formula; symmetry; system; theory; cell volume per atom [Å3/atom]; experimental value
tetradymite-type Sb₂SeTe₂; R-3m; (11-20)-plane biaxial strain: -3%; r²SCAN+D3(BJ); 29; unstrained Sb2SeTe2 (R-3m): volume = 30.32 Å³/atom (302 K, diffraction)